Computed values

lead zirconate [P4mm] by PBE => theoretical band gap 2.22 eV
ReMoSe3S, ultrathin sheet, uniaxial strain of +1.2% parallel to the shortest primitive vector by LDA => theoretical band gap 0.00 eV
wurtzite indium antimonide [P63mc] by r2SCAN+D3(BJ) (remark: doubtful: the gap is so narrow that the bands may be crossed or inverted) => theoretical band gap 0.14 eV; vs measured: InSb (cubic, F-43m): band gap 0.18 eV (300 K)
NiFe7B4 [Amm2], under 10 GPa by PBEsol => theoretical band gap 0.00 eV
Zn2CdS2Se [Imm2], using the MgZn2S2Se cell parameters by HSE06@PBE => theoretical band gap 2.34 eV
ilmenite-type LiNbO3 [R-3], -2.25% biaxial strain in the (0001) plane by HSE06@PBE => theoretical band gap 5.84 eV; vs measured: unstrained LiNbO3 (R3c): optical gap 3.8 eV (single crystal, approximate, absorption edge at 330 nm)
AuPdAl2 [Fm-3m], using the Li2PdAu cell parameters by LDA (VWN) => theoretical band gap 0.00 eV
gallium arsenide [P63/mmc] by PBE => theoretical band gap 0.00 eV; vs measured: GaAs (F-43m): band gap 1.43 eV (bulk)
LiNa3S4 [P-6m2], -3% strain along [0001], no Poisson relaxation by PBE => theoretical band gap 1.21 eV
TiZrHfN3 [Imm2], (001) plane strained biaxially by -0.75% by rev-vdW-DF2 => theoretical band gap 0.00 eV
PtPdS4O10 [P-1] by HSE06@PBE => theoretical band gap 2.04 eV
ZrHf3O8 [P-43m] by HSE06 => theoretical band gap 5.94 eV
CdMgTe2 [P-4m2], uniaxial [001] strain of -0.8% by PBE => theoretical band gap 1.39 eV
ScB12 [Fm-3m], -2.25% biaxial strain in the (110) plane by PBEsol => theoretical band gap 0.00 eV; vs measured: unstrained ScB12 (phase not stated): band gap 0 eV (a metal, no gap)
NiAs-type chromium monotelluride, +2% strain along [11-20], no Poisson relaxation by HSE06 => theoretical band gap 0.00 eV; vs measured: unstrained CrTe (B8_1 (NiAs type), P63/mmc): band gap 0 eV (metallic, no gap)
Al2W2BC [Amm2] by PBEsol => theoretical band gap 0.00 eV
cesium lead chloride [R3m], (0001) plane strained biaxially by +0.5% by GW (G0W0 from PBE) => theoretical band gap 3.18 eV
bismuth oxyselenide [I4/mmm], (001) in-plane biaxial strain of +1.6%, no out-of-plane cell relaxation by HSE06@PBE => theoretical band gap 0.98 eV
Sn2Cs2Cl3Br3 [P-4m2] by PW91 => theoretical band gap 0.88 eV; vs measured: CsSnCl1.5Br1.5 (alloy, Pm-3m): band gap 2.26 eV (diffuse reflectance)
Al2Ga2GeO8 [C2/m], +1% strain along [010], no Poisson relaxation by PBEsol => theoretical band gap 2.88 eV
Ga4Mn [Im-3m] by LDA (VWN) => theoretical band gap 0.00 eV; vs measured: band gap 0 eV (a metal, no gap)
CuSbOSe [R3m] by PBE+D4 (remark: doubtful: the k-points may have missed a band edge, or a crossing of bands) => theoretical band gap 0.20 eV
rhombohedral silver bismuth selenide [R-3m], uniaxial [11-20] strain of +1.2% by PBE (remark: doubtful: so small a gap may close between the k-points) => theoretical band gap 0.02 eV; vs measured: unstrained AgBiSe2 (P-3m1): band gap 0.6 eV (at an unstated temperature)
Ti2SnPbO6 [P4/mmm] by optB88-vdW => theoretical band gap 1.28 eV
AlP [Fm-3m], on the lattice of AlAs by HSE06 => theoretical band gap 0.00 eV; vs measured: unstrained AlP (F-43m): band gap 2.5 eV
Pb3Sn3C4Ge2 [P3m1], under 4.5 GPa by LDA => theoretical band gap 0.00 eV
Sn2FeNaO6 [C2/c], spin-unpolarized by LDA => theoretical band gap 0.00 eV
BeZnO2 [P3m1], -1% uniaxial strain along [1-100] by LDA => theoretical band gap 2.09 eV
cubic potassium tantalate by GW (G0W0 from PBE) => theoretical band gap 3.35 eV; vs measured: band gap 3.5 eV (powder, diffuse reflectance)
RbW2O6 [Fm-3m] by PBE => theoretical band gap 0.00 eV
HgCdBr2I2 [P-4m2], (001) plane strained biaxially by +3% by r2SCAN+D3(BJ) => theoretical band gap 1.59 eV
Pb2SbVO6 [Amm2], uniaxial [010] strain of +2% by HSE06 => theoretical band gap 0.00 eV